At the LDA level, TiTaFeRh (F-43m) shows a net moment of 0.2 μB per atom.
According to PBEsol, Co4Ni3Ag (P2/m) has a net moment of 1.1 μB per atom.
According to HSE06, CuNiO2 (R-3m) has a net moment of 0.2 μB per atom.
At the LAK level, Fe6PbSi (R-3m) shows a net moment of 2.0 μB per atom.
At the WC level, Al₃Ir₂Mn (P4/mmm) shows a net moment of 0.3 μB per atom.
At the r²SCAN level, Mo2FeB2 (P4/mbm) (+2.4% biaxial strain in the (110) plane, other dimensions held) shows a net moment of 0.5 μB per atom.
At the PBEsol level, L21 Au₂MnIn shows a net moment of 1.0 μB per atom.
At the AM05 level, Cr₂CaS₄ (P2/m) (120° spin spiral) shows a net moment of 0.0 μB per atom.
At the r2SCAN+SOC level, Co₅Pd₄ (I4/mmm) (FM state) shows a net moment of 1.2 μB per atom.
At the r²SCAN level, Ru3NiCo3 (R3m) shows a net moment of 1.1 μB per atom.
At the HSE06 level, B2 TiAu (Pm-3m) (at 2.5 GPa) (remark: doubtful) shows a net moment of 0.7 μB per atom.
At the PBEsol level, InNi₂Pd (P4/mmm) ((001) biaxial strain, ε = +1%) shows a net moment of 0.1 μB per atom.
At the HISS level, Co₃Pt₂Mn (C2/m) shows a net moment of 1.9 μB per atom.
At the PBEsol+SOC level, wolframite-type MoNiO₄ (P2/c) (two-up, one-down spin sequence) shows a net moment of 0.1 μB per atom.
According to r²SCAN, NiMnPd₆S₈ (P2/m) ([100] axis strained uniaxially by -0.5%) has a net moment of 0.3 μB per atom.
At the WC level, Ga₂Mn (P4/mmm) shows a net moment of 0.5 μB per atom.
According to PBEsol+SOC, LaNiO2 (P4/mmm) (+2.4% uniaxial strain along [001], other dimensions held) has a net moment of 0.0 μB per atom.
At the mBEEF level, PdFe (Pmma) shows a net moment of 1.7 μB per atom. In experiments on Fe0.5Pd0.5 (alloy, Fm-3m), the saturation moment per atom is 1.586 μB.
According to mBEEF, AuRuMn₂Sb₂ (P-4m2) has a net moment of 1.3 μB per atom.
At the r²SCAN level, Ga₂Pd₃Ni₃ (Pmmm) shows a net moment of 0.2 μB per atom.
At the MS-PBEl level, χ-Co₃W ((0001) biaxial strain, ε = -1.2%) shows a net moment of 0.3 μB per atom.
According to optB88-vdW, VTiNbS6 (R3) (on the lattice of VHfNbS6) has a net moment of 0.2 μB per atom.
At the r²SCAN level, H4MnAs3NS6 (R3) (+2.25% biaxial strain in the (0001) plane) shows a net moment of 0.3 μB per atom.
According to PBEsol+U+SOC, IrLaSbO₆ (P312) has a net moment of 0.0 μB per atom.
At the LDA level, SnCoPtMn (F-43m) shows a net moment of 1.3 μB per atom.
At the HSE06 level, antiperovskite Mn4N (Pm-3m) shows a net moment of 3.0 μB per atom. Experiment gives it a saturation moment per atom of 0.24 μB (net moment per unit cell of Mn4N).
At the r2SCAN+D3(BJ)-ATM level, C₂CuN₂Se₂ (C2/m) shows a net moment of 0.1 μB per atom.
At the r²SCAN level, CrCoBa₂O₅ (Ima2) shows a net moment of 0.0 μB per atom.
At the LDA level, Pd₉Mn₇ (I4/mmm) shows a net moment of 0.3 μB per atom.
According to r²SCAN, Zn₈NbMn₃ (P3m1) (at 5 GPa) has a net moment of 0.8 μB per atom.
At the HSE06 level, LaNdBiO2 (P4/mmm) shows a net moment of 0.6 μB per atom.
According to PBEsol, CrSe (P6₃/mmc) has a net moment of 1.7 μB per atom.